Calculated properties

With SevenNet-l3i5 (machine-learned potential), we obtain for CdCu₂GeS₂Se₂ [#42] (remark: without LO-TO splitting) a highest-frequency Γ mode without LO–TO splitting of 307 cm⁻¹. Calculations on La₃O₂S [#164] with HSE06 (remark: without LO-TO splitting) yield a highest-frequency Γ mode without LO–TO splitting of 307 cm⁻¹. Calculations on MgSiF₆ [#148] with AM05 (remark: without LO-TO splitting) yield a highest-frequency Γ mode without LO–TO splitting of 736 cm⁻¹. Calculations on Zr2N [I41/amd] (+1.5% biaxial strain in the (001) plane) with HSE06 (remark: without LO-TO splitting) yield a highest-frequency Γ mode without LO–TO splitting of 546 cm⁻¹. Calculations on MnGe [P213] (at 5 GPa) with r²SCAN (remark: without LO-TO splitting) yield a highest-frequency Γ mode without LO–TO splitting of 311 cm⁻¹. Calculations on Ti2CuAs4 [P-4m2] with MACE-MPA-0 (machine-learned potential) (remark: without LO-TO splitting) yield a highest-frequency Γ mode without LO–TO splitting of 245 cm⁻¹. With GGA-PBEsol, we obtain for Mn₂NbSc [#123] (remark: without LO-TO splitting) a highest-frequency Γ mode without LO–TO splitting of 257 cm⁻¹. With PET-MAD-S 1.6 (machine-learned potential), we obtain for K2TeI6 [Fm-3m] (remark: without LO-TO splitting) a highest-frequency Γ mode without LO–TO splitting of 168 cm⁻¹. With HISS, we obtain for B₆Si [#166] (remark: without LO-TO splitting) a highest-frequency Γ mode without LO–TO splitting of 1051 cm⁻¹. Calculations on NiCo₃ [#221] (at 1.5 GPa) with HISS (remark: without LO-TO splitting) yield a highest-frequency Γ mode without LO–TO splitting of 299 cm⁻¹. With GGA-PBEsol, we obtain for Ba3CdTa2O9 [P-3m1] (remark: without LO-TO splitting) a highest-frequency Γ mode without LO–TO splitting of 825 cm⁻¹. With GGA-PBEsol, we obtain for Cs2VOF5 [I4mm] (remark: without LO-TO splitting) a highest-frequency Γ mode without LO–TO splitting of 941 cm⁻¹. Calculations on BiZnBr [#63] (on the lattice of ZnBiI) with r2SCAN+D3(BJ) (remark: without LO-TO splitting) yield a highest-frequency Γ mode without LO–TO splitting of 189 cm⁻¹. Calculations on HgSe [#154] with HSE06 (remark: without LO-TO splitting) yield a highest-frequency Γ mode without LO–TO splitting of 238 cm⁻¹. In experiments on HgSe (F-43m), the highest zone-centre phonon is 133 cm⁻¹ (90 K, Raman scattering). Calculations on WMoAl10 [P312] with EAM (force field) (remark: without LO-TO splitting) yield a highest-frequency Γ mode without LO–TO splitting of 280 cm⁻¹. With r²SCAN, we obtain for Cu2ZnSnSeTe3 [Cm] (+3% biaxial strain in the (001) plane) (remark: without LO-TO splitting) a highest-frequency Γ mode without LO–TO splitting of 195 cm⁻¹. With GGA-PBEsol, we obtain for SrBa₂P₂O₆ [#12] (on the lattice of Ba2SrB2O6) (remark: without LO-TO splitting) a highest-frequency Γ mode without LO–TO splitting of 948 cm⁻¹. Calculations on CTe₂ [#205] (at 3 GPa) with PET-OMat-S+D3(BJ) (machine-learned potential) (remark: without LO-TO splitting) yield a highest-frequency Γ mode without LO–TO splitting of 1057 cm⁻¹. With r²SCAN, we obtain for Mg₂CdSe₂Te [#36] (remark: without LO-TO splitting) a highest-frequency Γ mode without LO–TO splitting of 290 cm⁻¹. With HSE06, we obtain for B1 HfN (+3.6% shear strain between [110] and [001]) (remark: without LO-TO splitting) a highest-frequency Γ mode without LO–TO splitting of 512 cm⁻¹. With r2SCAN+D3(BJ), we obtain for ZrTi2SnS8 [P2/m] (+1.5% biaxial strain in the (001) plane, other dimensions held) (remark: without LO-TO splitting) a highest-frequency Γ mode without LO–TO splitting of 368 cm⁻¹. Calculations on ordered PbS₀.₅Se₀.₅ [#141] (at 2 GPa) with PET-MAD-S 1.6 (machine-learned potential) (remark: without LO-TO splitting) yield a highest-frequency Γ mode without LO–TO splitting of 184 cm⁻¹. With SevenNet-l3i5 (machine-learned potential), we obtain for InPO₄ [#65] (+1.8% shear strain between [010] and [100]) (remark: without LO-TO splitting) a highest-frequency Γ mode without LO–TO splitting of 797 cm⁻¹. Calculations on HfZnN₂ [#122] with PET-OMat-S (machine-learned potential) (remark: without LO-TO splitting) yield a highest-frequency Γ mode without LO–TO splitting of 733 cm⁻¹. Calculations on Ga4Al2NSb5 [P3m1] with SevenNet-0 (machine-learned potential) (remark: without LO-TO splitting) yield a highest-frequency Γ mode without LO–TO splitting of 585 cm⁻¹. With PET-OMat-S (machine-learned potential), we obtain for TaNbSn [I4mm] (remark: without LO-TO splitting) a highest-frequency Γ mode without LO–TO splitting of 206 cm⁻¹. Calculations on SbSeO [#139] with GGA-PBEsol (remark: without LO-TO splitting) yield a highest-frequency Γ mode without LO–TO splitting of 375 cm⁻¹. With vdW-DF-C09, we obtain for BI₃ [#176] (remark: without LO-TO splitting) a highest-frequency Γ mode without LO–TO splitting of 670 cm⁻¹. With GGA-PBEsol, we obtain for Al₃Ni₅ [#65] (+2% biaxial strain in the (100) plane, other dimensions held) (remark: without LO-TO splitting) a highest-frequency Γ mode without LO–TO splitting of 381 cm⁻¹. With r²SCAN, we obtain for SbAsN₆ [#146] (+1% uniaxial strain along [11-20]) (remark: without LO-TO splitting) a highest-frequency Γ mode without LO–TO splitting of 893 cm⁻¹. Calculations on CrLaSi₂ [#63] with HSE06 (remark: not the ground state; without LO-TO splitting) yield a highest-frequency Γ mode without LO–TO splitting of 389 cm⁻¹. With SevenNet-l3i5 (machine-learned potential), we obtain for Ti2PtIn [P4/mmm] (remark: without LO-TO splitting) a highest-frequency Γ mode without LO–TO splitting of 230 cm⁻¹.